At the DFT-PBE level, bcc Nb shows an elastic constant C44 of 15.19 GPa. Experimentally, it has a C44 of 28.73 GPa (bcc, single crystal, 300 K).
At the PET-OMat-S (machine-learned potential) level, MnFe2Ni3 (C2/m, No. 12) (biaxially strained by -1% in the (100) plane) shows a volume of 11.3 Å³/atom.
At the PBE+D3(BJ) level, H2Sb2TiO6 (P-3m1, No. 164) (lattice fixed to that of H2Sb2ZrO6) shows a mean electron effective mass of 0.57 m_e.
According to rev-vdW-DF2, B8N7As (Fmm2, No. 42) has a theoretical band gap of 1.78 eV.
At the DFT-PBE level, a two-dimensional crystal of Bi2SeTe2 (uniaxially strained in-plane by +2%, normal to a shortest lattice vector, remaining dimensions unchanged) shows a mean distance to the nearest neighbour of 3.049 Å, a height between the outermost atoms of 7.359 Å, a shortest distance from Bi to its first shell of neighbours of 2.907 Å and a longest distance from Bi to its first shell of neighbours of 3.289 Å.
According to DFT-PBEsol, MgTiO3 (C2/m, No. 12) has a volume of 10.4 Å³/atom. In experiments on MgTiO3 (R-3), the volume is 10.25 Å³/atom (diffraction).
At the DFT (LDA) level, a two-dimensional crystal of CdI2 shows a theoretical band gap of 2.32 eV.
At the LAK level, a two-dimensional crystal of WSeS (uniaxially strained by +0.75% along a shortest lattice vector) shows a mean electron effective mass of 0.32 m_e.
According to DFT-PBE, YAgF4 (R-3m, No. 166) has a theoretical smallest direct gap of 2.431 eV.
According to AM05, CuAlO2 (P3m1, No. 156) has a theoretical band gap of 0.00 eV.
At the DFT-PBE level, K2TaNbS6 (P4/m, No. 83) (at 6 gigapascals) shows a lattice constant a of 6.571 Å, a lattice constant c of 4.862 Å, a density of 4.307 g/cm³, a mean distance to the nearest neighbour of 2.519 Å and a mean distance from the K site to its 4 nearest neighbours of 3.004 Å.
According to PBE0, cubic ZnSe has a theoretical smallest direct gap of 2.840 eV. Measurements on ZnSe (F-43m) find a band gap of 2.8 eV (cubic).
According to DFT (r2SCAN), Ga2Al2N3Sb (Pm) (-0.75% biaxial strain in the (001) plane) has a theoretical band gap of 0.00 eV.
According to PET-OMat-S (machine-learned potential), CoAl5 (P2/m, No. 10) ((001) biaxial strain, ε∥ = +2%, ε⊥ = 0) has an energy relative to the unstrained cell of 7.134 meV/atom and a mean in-plane stress, positive in tension of 3.692 GPa.
At the DFT (LDA) level, AuBe (P213) shows a formation energy of -0.19 eV/atom.
At the DFT-PBE level, CdRuPBi (R3m) shows a density of 8.525 g/cm³, a mean distance to the nearest neighbour of 2.648 Å, a lattice constant a of 3.556 Å, a lattice constant c of 24.20 Å and a mean distance from the Bi site to its first shell of neighbours of 3.174 Å.
According to DFT-PBE, HgIn (P-6m2, No. 187) has a density of 9.645 g/cm³, a mean distance to the nearest neighbour of 3.211 Å, a lattice constant a of 3.568 Å, a lattice constant c of 4.925 Å and a mean distance from the Hg site to its 12 nearest neighbours of 3.389 Å.
According to PET-OMat-S (machine-learned potential), La2CoNi7Zn2 (P-6m2, No. 187) has a volume of 14.8 Å³/atom.
According to PBE+U, Eu2SrCl6 (P42/mnm) has a lattice constant a of 6.761 Å and a lattice constant c of 13.46 Å.
At the DFT (r2SCAN) level, Cd5ZnS5Se (P2) (+3% uniaxial strain along [001]) shows a theoretical band gap of 1.47 eV.
At the DFT-PBEsol level, Mn2As (P4/nmm, No. 129) shows a volume of 13.1 Å³/atom. In experiments on it, the volume is 14.86 Å³/atom (diffraction).
At the rev-vdW-DF2 level, VOCl (Pmmn, No. 59) (biaxially strained by -0.8% in the (001) plane) shows a volume of 16.1 Å³/atom. Measurements on unstrained VOCl (Pmmn) find a volume of 16.44 Å³/atom (diffraction).
At the GW (G0W0 from PBE) level, KPbCl3 (Pm-3m, No. 221) shows a theoretical band gap of 3.32 eV.
At the PW91 level, ZnGeN2 (P3m1, No. 156) shows a volume of 12.0 Å³/atom. In the lab, ZnGeN2 (Pna21) shows a volume of 11.40 Å³/atom (diffraction).
At the DFT (r2SCAN) level, Mg2CoO3F (Pnma, No. 62) shows a largest spin moment on one atom of 2.920 μB.
At the DFT (r2SCAN) level, Ca4GeN4 (P2_1/c, No. 14) (biaxially strained by -1.5% in the (010) plane) shows a longest distance from N to its first shell of neighbours of 1.939 Å and a strain normal to the (010) plane of 0.779 %.
According to DFT-PBE, TaNbN2 (P-6, No. 174) (biaxially strained by -0.5% in the (0001) plane) has a volume of 11.5 Å³/atom.
According to DFT-PBE, BaSrZr2O6 (P4/mmm, No. 123) (under +4.5% shear between [100] and [001]) has a theoretical band gap of 3.05 eV.
According to PBE+D3(BJ), VMoS2Se2 (P-6m2, No. 187) has a volume of 18.2 Å³/atom.
At the DFT-PBEsol level, Ga3As2Sb (P3m1, No. 156) (lattice fixed to that of In3As2Sb) shows a mean distance to the nearest neighbour of 2.647 Å and a mean distance from the Ga site to its 4 nearest neighbours of 2.702 Å.
According to optB88-vdW, ZrTiGe2Si2 (C2) has a theoretical band gap of 0.00 eV.
At the rev-vdW-DF2 level, CaF2 (Fm-3m) (+1.2% biaxial strain in the (001) plane) shows an energy relative to the unstrained cell of 2.245 meV/atom and a mean in-plane stress, positive in tension of 2.091 GPa.